First-principles data

LDA run on ScTlGeBr6 in P312, Pb substituting for Tl, 1 in 6 finished: calculated widest gap near the Fermi level = 2.438 eV, calculated gap between filled and empty levels = 0.000 eV
Stillinger-Weber (force field) run on Hg2Zn8S2Te3Se5 in C2 finished: transverse speed of sound in a polycrystal = 2.217 km/s, elastic Debye temperature = 253.1 K
HSE06 run on AuSbS2(100) in P-1, 10.7 Å thick film finished: calculated smallest direct gap = 2.288 eV
r2SCAN+rVV10 run on BaAg2SnS3Se in P1, substitutional Mn on the Ag site (site 2 of 2), 1/8 substitution (remark: doubtful: it includes the strain energy of another functional's geometry) finished: substitution energy = -0.27 eV
PET-OMat-S (machine-learned potential) run on NaRhSe2 in R-3m, Ni substituting for Rh, 1 in 7 finished: substitution energy = 0.65 eV
PBEsol run on Pt2Te3 in R-3c, substitutional Sb on the Pt site, 1/12 substitution finished: density of states within about 0.4 eV of the Fermi level = 0.512 states/eV per atom
HSE06 run on Ca6TiO8 in Fm-3m, neutral O self-interstitial, 30-atom simulation cell finished: calculated widest gap near the Fermi level = 4.859 eV, calculated gap between filled and empty levels = 4.859 eV
HSE06 run on gamma-magnesium orthosilicate, substitutional Cd on the Mg site, 1/16 substitution (remark: doubtful: two programs disagree under PBEsol) finished: substitution energy = 4.43 eV
LDA run on hexagonal tungsten disilicide, substitutional Rh on the W site, 1/9 substitution (remark: doubtful: it includes the strain energy of another functional's geometry) finished: substitution energy = 0.95 eV
mBEEF run on HfTi2Ge2 in P4/mbm, neutral Hf vacancy, pure-element reservoirs, 30-atom supercell (remark: doubtful: it includes the strain energy of another functional's geometry) finished: defect formation energy = 3.16 eV
HSE06 run on Fr2Na3Br5 in C2/m, neutral O in an interstitial position, 30-atom simulation cell (remark: doubtful) finished: calculated widest gap near the Fermi level = 2.690 eV
r²SCAN run on Ca2Mg3ZnIn in P-1 finished: volume = 25.7 Å³ per atom
r²SCAN run on Y3Pd2Zn in P-3m1, (10-10) surface, 8.5 Å film finished: surface energy = 1.17 J/m²
HISS run on KAs(001) in P212121, 11.5 Å thick film finished: electron affinity = 0.86 eV
HSE06+D3(BJ) run on SnSSe in Pmc21 finished: calculated band gap = 1.34 eV [experiment: SnSSe (alloy, P-3m1): band gap = 1.59 eV (nanostructure, diffuse reflectance)]
HISS run on Li4TeO5 in P-1, substitutional S on the O site (site 5 of 5), 1/20 substitution finished: calculated widest gap near the Fermi level = 4.722 eV, calculated gap between filled and empty levels = 4.722 eV
PET-MAD-S 1.6+D3(BJ) (machine-learned potential) run on CaFAt in P4/nmm (remark: without LO-TO splitting) finished: top optical phonon = 309 cm⁻¹
r²SCAN run on TiCoP(001) in Pnma, 10.2 Å thick film finished: surface energy = 2.83 J/m²
HSE06 run on Nb2WTiC4 in R3m (remark: doubtful: it includes the strain energy of another functional's geometry) finished: energy of formation = -0.57 eV per atom
LDA run on CaCo4P2 in P42/mnm, substitutional Zr on the Ca site, 1/4 substitution finished: density of states within about 0.4 eV of the Fermi level = 1.035 states/eV per atom
OFR2 run on C15 TaCo2, substitutional Al on the Co site, 1/16 substitution finished: density of states within about 0.4 eV of the Fermi level = 1.383 states/eV per atom, spin polarisation near the Fermi level = -10.31 %, net spin moment of the cell = 3.263 μB, largest spin moment on one atom = 0.326 μB
MGGAC run on Ni6BSn2 in Fm-3m, neutral B antisite on the Ni site, 36-atom simulation cell finished: density of states within about 0.4 eV of the Fermi level = 0.535 states/eV per atom
GAM run on Co2NiAg in P4mm, (110) surface, 5.5 Å film finished: work function = 4.40 eV
PBEsol run on Au4Ag3In2, thin (001)-oriented layer, slab thickness of about 8 Å, indexed in the ordered cell, Ag atoms nearest the surface replaced with Sn finished: mean distance to the nearest neighbour = 2.795 Å, height between the outermost atoms = 7.752 Å, distance from a replaced site to the nearest atom of the rest of the film = 2.755 Å